Computed values

According to r2SCAN, a neutral Au vacancy defect in Al1 Au2 La2 [P4/mbm, tetragonal] (30 atoms per supercell) has a mean density of states in a window of roughly ±0.4 eV centred on E_F of 0.717 states/eV per atom.
According to r2SCAN+SOC, a neutral Cu-on-Si antisite (4-fold site) in Ca2Pt4CuSi3 [P-4m2] (30-atom cell) has a mean density of states in a window of roughly ±0.4 eV centred on E_F of 0.453 states/eV per atom.
At the HSE06 level, an Ir-on-Rh substitution in Mg1 Rh2 [Fd-3m, cubic] (1/16 substitution) shows a mean density of states in a window of roughly ±0.4 eV centred on E_F of 0.564 states/eV per atom.
At the HSE06 level, a Si-on-Ge substitution in Ge1 Ta1 [P213, cubic] (1/16 substitution) shows a mean density of states in a window of roughly ±0.4 eV centred on E_F of 0.261 states/eV per atom.
According to r2SCAN, a neutral B interstitial in HfCuAl5 [P4/mmm] (28-atom cell) has a mean density of states in a window of roughly ±0.4 eV centred on E_F of 0.385 states/eV per atom.
According to PBEsol, a Ga-on-As substitution in As1 Au2 Ba2 Sn1 [P-6m2, hexagonal] (1/4 substitution) has a mean density of states in a window of roughly ±0.4 eV centred on E_F of 0.578 states/eV per atom.
In the lab, Co2FeSi (Fm-3m) shows an ordered moment of 2.6 μB (L2_1 full Heusler, for Fe, 300 K, XMCD at L2). At the LDA level, L21 Co2FeSi shows a mean density of states in a window of roughly ±0.4 eV centred on E_F of 1.263 states/eV per atom, a near-E_F spin polarization of -65.22 % and a largest atomic spin magnetic moment of 2.511 μ_B.
According to r2SCAN, Ta3Nb2VC6 [C2/m] has a mean density of states in a window of roughly ±0.4 eV centred on E_F of 0.388 states/eV per atom.
At the PBEsol level, a Mo-on-W substitution in F5 Sr1 W1 [C2/c, monoclinic] (1/4 substitution) shows a mean density of states in a window of roughly ±0.4 eV centred on E_F of 0.094 states/eV per atom, a near-E_F spin polarization of 26.41 %, a net spin magnetic moment per cell of 12 μ_B and a largest atomic spin magnetic moment of 1.874 μ_B.
Measurements on Fe2B (I4/mcm) find an ordered moment of 1.9 μB (tetragonal CuAl2-type, for Fe). According to PBEsol, CuAl2-type Fe2B has a mean density of states in a window of roughly ±0.4 eV centred on E_F of 0.880 states/eV per atom, a near-E_F spin polarization of -5.66 % and a largest atomic spin magnetic moment of 1.675 μ_B.
According to PBEsol, a neutral N interstitial in Cr1 N6 Ti4 V1 [C2/m, monoclinic] (24 atoms per supercell) has a mean density of states in a window of roughly ±0.4 eV centred on E_F of 0.452 states/eV per atom, a net spin magnetic moment per cell of 0.000 μ_B and a largest atomic spin magnetic moment of 0.000 μ_B.
At the PBEsol level, a Ga-on-Al substitution (site 3 of 3) in Al3 Hf1 Ni4 [P4/mmm, tetragonal] (1/12 substitution) shows a mean density of states in a window of roughly ±0.4 eV centred on E_F of 0.529 states/eV per atom.
At the PBEsol level, an As-on-N substitution (site 3 of 4) in Al3 Ga2 N4 P1 [R3m, rhombohedral] (1/12 substitution) (remark: doubtful: it relaxed to a cell whose proportions differ from the given one's by over 8%) shows a mean density of states in a window of roughly ±0.4 eV centred on E_F of 0.088 states/eV per atom.
According to HSE06, Ti2 W7 [P-3m1, trigonal] has a mean density of states in a window of roughly ±0.4 eV centred on E_F of 0.572 states/eV per atom.
According to r2SCAN, B substituting for C in Si5C [P-4m2] (1 in 8) has a mean density of states in a window of roughly ±0.4 eV centred on E_F of 0.076 states/eV per atom.
According to r2SCAN, Cl6 Cs2 Ta1 [P-3m1, trigonal] has a mean density of states in a window of roughly ±0.4 eV centred on E_F of 0.810 states/eV per atom, a modulus of rigidity (Hill average) of 8.01 GPa, a Young's modulus (Voigt–Reuss–Hill average) of 20.48 GPa, a stiffness matrix element C11 of 32.43 GPa, a stiffness matrix element C12 of 11.72 GPa and a stiffness matrix element C13 of 7.16 GPa.
At the LDA level, Nb2 Si2 W1 [P4/mbm, tetragonal] shows a mean density of states in a window of roughly ±0.4 eV centred on E_F of 0.583 states/eV per atom.
At the r2SCAN level, a neutral Te vacancy defect (site 1 of 2) in P3 Te4 Y8 Zn1 [R-3m, rhombohedral] (32 atoms per supercell) shows a mean density of states in a window of roughly ±0.4 eV centred on E_F of 0.528 states/eV per atom.
According to PBEsol, a neutral Ga vacancy defect in Ga4 Mn1 Rh2 [P4/mmm, tetragonal] (28 atoms per supercell) has a mean density of states in a window of roughly ±0.4 eV centred on E_F of 0.470 states/eV per atom, a near-E_F spin polarization of -1.50 %, a net spin magnetic moment per cell of 0.655 μ_B and a largest atomic spin magnetic moment of 2.636 μ_B.
According to HSE06, Mn1 Rh3 Zr4 [P4/mmm, tetragonal] has a mean density of states in a window of roughly ±0.4 eV centred on E_F of 0.517 states/eV per atom.
According to rMS-RPBEl, a Sb-on-Te substitution in N1 Pu1 Te1 [P4/nmm, tetragonal] (dopant: Sb, 25%) has a mean density of states in a window of roughly ±0.4 eV centred on E_F of 1.644 states/eV per atom, a near-E_F spin polarization of 83.53 %, a net spin magnetic moment per cell of 16.36 μ_B and a largest atomic spin magnetic moment of 4.419 μ_B.
According to WC, Ge5Si2C [Cmm2] (remark: doubtful) has a mean density of states in a window of roughly ±0.4 eV centred on E_F of 0.107 states/eV per atom.
As measured, Co1 Ni3 (Fm-3m) has an ordered moment of 1.9 μB (for Co, neutron diffraction). According to PBEsol, Co1 Ni3 [R-3m, rhombohedral] has a mean density of states in a window of roughly ±0.4 eV centred on E_F of 1.375 states/eV per atom, a near-E_F spin polarization of -72.57 %, a modulus of rigidity (Hill average) of 114.7 GPa, a Young's modulus (Voigt–Reuss–Hill average) of 295.9 GPa, a largest atomic spin magnetic moment of 1.687 μ_B and a Poisson's ratio (Voigt–Reuss–Hill average) of 0.290.
According to rVV10, N substituting for S (site 1 of 8) in Hf2ZrNbS8 [P3m1] (1 in 24) has a mean density of states in a window of roughly ±0.4 eV centred on E_F of 0.321 states/eV per atom.
At the HSE06 level, a neutral interstitial H atom in Mg2 P1 Ru2 [C2/m, monoclinic] (30 atoms per supercell) shows a mean density of states in a window of roughly ±0.4 eV centred on E_F of 0.242 states/eV per atom.
According to r2SCAN, a Hf-on-vanadium substitution in Ge2 Pt7 V1 [I4/mmm, tetragonal] (1/5 substitution) has a mean density of states in a window of roughly ±0.4 eV centred on E_F of 0.461 states/eV per atom, a near-E_F spin polarization of 27.41 %, a net spin magnetic moment per cell of 6.467 μ_B and a largest atomic spin magnetic moment of 1.703 μ_B.
At the HSE06+D3(BJ) level, Mo1 Re1 S3 Se1 [Cm, monoclinic] shows a mean density of states in a window of roughly ±0.4 eV centred on E_F of 0.327 states/eV per atom.
At the PBEsol level, a neutral Ni vacancy defect (next to 2 Au and 10 Ni) in Au1 Ni8 [I4/mmm, tetragonal] (27 atoms per supercell) shows a mean density of states in a window of roughly ±0.4 eV centred on E_F of 1.517 states/eV per atom, a near-E_F spin polarization of -63.13 %, a net spin magnetic moment per cell of 13.63 μ_B and a largest atomic spin magnetic moment of 0.652 μ_B.
At the rVV10 level, F substituting for S in 1T-TiS2 [P-3m1] (1 in 18) shows a mean density of states in a window of roughly ±0.4 eV centred on E_F of 0.428 states/eV per atom.
At the HSE06 level, Pd1 Ti2 [Fmmm, orthorhombic] shows a mean density of states in a window of roughly ±0.4 eV centred on E_F of 0.504 states/eV per atom.
According to BEEF-vdW, a Rh-on-Ge substitution in D019 Mn3Ge (1/6 substitution) has a mean density of states in a window of roughly ±0.4 eV centred on E_F of 1.058 states/eV per atom, a near-E_F spin polarization of -23.68 %, a net spin magnetic moment per cell of 59.3 μ_B and a largest atomic spin magnetic moment of 3.322 μ_B.
At the PBEsol level, Al3 Cu2 Ga1 [P-4m2, tetragonal] shows a mean density of states in a window of roughly ±0.4 eV centred on E_F of 0.283 states/eV per atom.